Calculated properties

Q: What does HSE06@PBE give for monoclinic ordered Ga0.5Al0.5P0.75As0.25 (#8) (+1.5% uniaxial strain along [001])?
A: The calculated lowest direct bandgap is 1.840 eV.

Task: estimate the r2SCAN result for rhombohedral ordered In0.5Ga0.5Sb0.5As0.5 (#160).
Answer: mean atomic volume 28.8 Å3/atom

Q: What does r2SCAN give for Rh (rhodium)?
A: The C44 is 193.8 GPa, the Poisson's ratio from the Hill-averaged bulk and shear moduli is 0.260, the longitudinal sound velocity vl (polycrystalline) is 6.325 km s⁻¹, the transverse acoustic velocity vT in polycrystalline form is 3.604 km s⁻¹ and the Debye temperature from elastic constants is 497.6 K.
Measurements on it find a C44 of 184 GPa (fcc, 300 K), a Poisson's ratio of 0.26 (fcc, 298 K, annealed), a longitudinal speed of sound of 6190 m/s, a transverse speed of sound of 3470 m/s, or 3.47 km/s and a Debye temperature of 512 K (compiled low-temperature limit).

Task: estimate the PET-OMat-S (machine-learned potential) result for orthorhombic ordered Mg0.25Cd0.25Zn0.5O (#38) (+1.6% uniaxial strain along [010]).
Answer: mean atomic volume 14.1 Å3/atom

Q: What does PBEsol give for cubic Mo-Co compound MoCo2 (#227) (+1.5% uniaxial strain along [001], other dimensions held)?
A: The ⟨dNN⟩ is 2.449 Å, the shortest Mo nearest-neighbour distance is 2.717 Å and the maximum first-shell Mo–neighbour separation r_max is 2.849 Å.

Q: What does r2SCAN+D3(BJ) give for monoclinic AgHgAsTe3 (#9)?
A: The mean atomic volume is 29.4 Å3/atom.

Task: estimate the r2SCAN result for orthorhombic ordered Ba0.5Sr0.5TiO3 (#38).
Answer: CBM effective mass 0.68 m₀

Task: estimate the PBEsol result for trigonal ordered Ga0.5Al0.5Sb (#156) (remark: without LO-TO splitting).
Answer: top zone-centre optical mode 325 1/cm

Task: estimate the PBEsol result for RuWNiAl (F-43m) (on the lattice of RuCoNiAl).
Answer: net spin moment 0.00 Bohr magnetons per atom

Q: What does PBEsol give for an ultrathin sheet of TaMoO4 (tantalum molybdenum oxide)?
A: The unit cell dimension a is 2.878 Å, the unit cell dimension b is 4.995 Å, the ⟨dNN⟩ is 2.038 Å, the thickness d from the bottommost to the topmost atom is 2.383 Å, the shortest O nearest-neighbour distance is 2.036 Å and the maximum first-shell O–neighbour separation r_max is 2.064 Å.

Task: estimate the PBE result for tetragonal GeZn2O4 (#121).
Answer: mass per unit volume 4.645 g/cm^3, ⟨dNN⟩ 1.843 Å, unit cell dimension a 4.809 Å, unit-cell edge length c 8.267 Å and mean bond length between the Zn site and its 4 nearest neighbours 2.000 Å
In the lab, GeZn2O4 (R-3) shows a density of 4.823 g/cm³.

Q: What does PBEsol give for Na2YS2F (Cmmm) (on the lattice of Na2YSe2F)?
A: The K0 is 35 GPa.

Task: estimate the HSE06@PBE result for cubic ordered Cd0.5Mg0.5Ga2O4 (#216) (+2% biaxial strain in the (001) plane, other dimensions held).
Answer: calculated lowest direct bandgap 3.579 eV

Q: What does MACE-MPA-0 (machine-learned potential) give for cubic BaSrZrSnO6 (#216) (+1.6% biaxial strain in the (001) plane, other dimensions held)?
A: The E(ε) − E(0) is 7.820 meV atom⁻¹ and the average in-plane stress (σxx + σyy)/2 (tensile > 0) is 5.120 GPa.

Task: estimate the PBE result for hexagonal CoAl (cobalt aluminide) (#187) (remark: doubtful).
Answer: DOS within ~0.2 eV of EF 0.629 states/eV per atom

Task: estimate the PBE result for Ir3Te5Se (Cm) (+1.6% biaxial strain in the (010) plane).
Answer: DOS within ~0.2 eV of EF 0.205 states/eV per atom, E(ε) − E(0) 6.459 meV atom⁻¹ and average in-plane stress (σxx + σyy)/2 (tensile > 0) 2.657 GPa

Task: estimate the PBEsol result for half-Heusler ErNiSb.
Answer: mean atomic volume 20.4 Å3/atom
Experiment gives it a volume of 20.55 Å³/atom (diffraction).

Q: What does LDA give for NbRu2IrO8 (Cmm2)?
A: The ΔEf is -1.80 eV per atom.

Q: What does PBE0@PBE give for monoclinic ordered Ge0.25Si0.75O2 (#12) (-1.5% biaxial strain in the (100) plane)?
A: The calculated lowest direct bandgap is 6.649 eV.

Q: What does PBEsol give for cubic Fe (iron) (#225) (remark: doubtful)?
A: The unit cell dimension a is 3.420 Å, the mass per unit volume is 9.277 g/cm^3 and the ⟨dNN⟩ is 2.418 Å.
In the lab, it shows a = 3.6 Å (γ (fcc)). In the lab, Fe (α bcc, Im-3m) shows a density of 7.9 g/cm³.

Task: estimate the PBE result for orthorhombic GeSc2Se2Te2 (#44) (at 1 GPa).
Answer: maximum first-shell Ge–neighbour separation r_max 3.144 Å and volume change -1.970 %

Task: estimate the SevenNet-0+D3(BJ) (machine-learned potential) result for alpha-CsPbI3 (Pm-3m).
Answer: mean atomic volume 50.0 Å3/atom
When CsPbI3 (Pnma) is measured, the volume is 44.39 Å³/atom (293 K, diffraction).

Task: estimate the SevenNet-l3i5 (machine-learned potential) result for trigonal BAl2Sb2As (#156).
Answer: frequency of the lowest Γ-point optical mode (negative values denote imaginary frequencies) 44.23 1/cm

Q: What does LDA give for CuPt-ordered Ga2AsSb (R3m) (-3% uniaxial strain along [1-100], other dimensions held)?
A: The DOS within ~0.2 eV of EF is 0.021 states/eV per atom, the E(ε) − E(0) is 8.559 meV atom⁻¹ and the uniaxial tensile stress (negative in compression) is -3.741 GPa.

Task: estimate the LDA result for orthorhombic ordered W0.4Mo0.6 (#69).
Answer: DOS within ~0.2 eV of EF 0.559 states/eV per atom

Task: estimate the PBEsol result for Zr2CN (Fmmm).
Answer: mean atomic volume 12.3 Å3/atom

Task: estimate the PBE result for monoclinic ZnSn2GeO4 (#8) (+2.4% biaxial strain in the (100) plane, other dimensions held).
Answer: E(ε) − E(0) 6.312 meV atom⁻¹ and average in-plane stress (σxx + σyy)/2 (tensile > 0) 2.513 GPa

Task: estimate the PET-OMAD-S (machine-learned potential) result for cubic ordered Na0.75Li0.25I (#215) (remark: without LO-TO splitting).
Answer: top zone-centre optical mode 261 1/cm

Q: What does LDA give for W3MoS8 (P-6m2) (-0.75% biaxial strain in the (0001) plane)?
A: The calculated band gap Eg is 0.77 eV.
Measurements on Mo0.25W0.75S2 (alloy, P63/mmc) find a band gap of 2.27 eV (1 layer, 300 K, scanning tunnelling spectroscopy).

Q: What does AM05 give for InZrCN (P4/mmm)?
A: The ΔEf is -0.23 eV per atom.

Task: estimate the PET-OMat-S (machine-learned potential) result for monoclinic ordered AuGa1.5Al0.5P3 (#8) (remark: without LO-TO splitting).
Answer: top zone-centre optical mode 432 1/cm

Q: What does PET-OMat-S (machine-learned potential) give for orthorhombic InGaNAs (#25)?
A: The K0 is 79 GPa.